Calculated properties

BaCa4Zn (P4/mmm, tetragonal) by MACE-MPA-0 (machine-learned potential) -> V/N 39.2 Å^3/atom
ScCo2Sn (Fm-3m) by DFT-PBEsol -> unit cell dimension a 6.117 Å, mass density 8.169 g/cm³, average distance from each atom to its closest neighbor 2.649 Å; vs experiment: a = 6.188 Å (diffraction)